Simulation summary

Within PBEsol+D3(BJ), a free-standing 2D crystal of rhombohedral BiSbSe₃ (No. 160) (1L) is found to have a theoretical band-gap energy of 0.70 eV. Within PBE0, monoclinic HfZrTi₂O₈ (No. 6) is found to have a theoretical band-gap energy of 5.18 eV. Within RPBE, the antifluorite lithium sulfide(110) surface (film thickness 8.1 Å) is found to have a theoretical band-gap energy of 3.93 eV. Within PBE0@PBE, the (0001) face of trigonal carbon dioxide (CO₂) (No. 152) (film thickness 4.6 Å) is found to have a theoretical band-gap energy of 8.51 eV. Within GGA-PBEsol, the L10 PdPt(101) surface (No. 123) (film thickness 13.5 Å) is found to have a theoretical band-gap energy of 0.00 eV. Within PBE+D3(BJ), the (001) face of stishovite (silica) (film thickness 8.0 Å) is found to have a theoretical band-gap energy of 2.46 eV. Experimentally, bulk SiO2 (P42/mnm) has an optical gap of 8.75 eV (single crystal, 290 K, optical absorption threshold). The (100) surface of HfSiO4 (Pmn21) (8.9 Å film) was studied in GGA-PBEsol, where its theoretical band-gap energy equals 3.20 eV. In the lab, bulk HfSiO4 (amorphous) shows a band gap of 6.0 eV. Within GGA-PBE, the trigonal Hg₃SSeTe(11-20) surface (No. 156) (film thickness 4.5 Å) is found to have a theoretical band-gap energy of 1.20 eV. Within HSE06@PBE, Sn2GeSSe5 (Cm) is found to have a theoretical band-gap energy of 0.95 eV. Within GGA-PBEsol, the hexagonal IrCuAl₂(10-10) surface (No. 186) (film thickness 10.8 Å) is found to have a theoretical band-gap energy of 0.00 eV. Within LDA, a free-standing 2D crystal of trigonal germanium diselenide (GeSe₂) (No. 164) (number of layers: 2) is found to have a theoretical band-gap energy of 0.00 eV. Experimentally, bulk GeSe2 (amorphous) has an optical gap of 2.2 eV (optical absorption). rhombohedral B₂AsSb (No. 160) was studied in HSE06@PBE, where its theoretical band-gap energy equals 1.24 eV.